Simulation summary

Formula  Symmetry  Case  Theory  Remark  Atomic volume [Å^3/atom]  observed
SnGePAs  R3m  -  LDA  -  24  -
SiSTe  P2_1/c  -  rVV10  -  29  -
ZrTiCl4F2  I4/mmm  -  r²SCAN  -  25  -
TaVAu10  Imm2  -  r²SCAN  not the ground state; doubtful  17  -
CaCuPtSi2  I-4m2  +1.2% biaxial strain in the (001) plane  PET-OMAD-S (machine-learned potential)  -  17  -
Nb2GaC MAX phase  -  -  PET-OMat-S (machine-learned potential)  -  15  -
MgCdSeTe  R3m  under an applied pressure of 3 GPa  MS0  -  29  -
Sc3InAl2N6  P3m1  -  r2SCAN+SOC  -  11  -
Ag3PdNi  P2/m  at 16 GPa  MACE-MPA-0 (machine-learned potential)  -  14  -
InAl3Ga2N6  Cm  -1.5% biaxial strain parallel to (001)  PET-OMAD-S+D3(BJ) (machine-learned potential)  -  11  -
Te  R-3  under an applied pressure of 0.5 GPa  LDA  -  32  Te (P3121) at ambient pressure: volume 33.94 Å³/atom (diffraction)
MgAl2O4  Cmcm  under uniaxial strain of +0.75% in the [100] direction  PET-OMAD-S (machine-learned potential)  -  9  unstrained MgAl2O4 (Fd-3m): volume 9.42 Å³/atom (diffraction)